DFT results

* Hf8O13 (R-3), +0.8% biaxial strain in the (10-10) plane: PBE0@PBE calculated energy gap 2.1 eV
* boron nitride (Fmm2), +4.5% biaxial strain in the (010) plane: rev-vdW-DF2 cell volume per atom 10 A^3/atom [experimental value: unstrained BN (F-43m): volume = 5.91 Å³/atom (diffraction)]
* Sn2CsCl5 (I4/mcm), +1% biaxial strain in the (001) plane: DFT-PBE cell volume per atom 33 A^3/atom [experimental value: unstrained Sn2CsCl5 (I4/mcm): volume = 30.91 Å³/atom (diffraction)]
* HgCdZnSe3 (P3m1): DFT (LDA) calculated energy gap 0.0 eV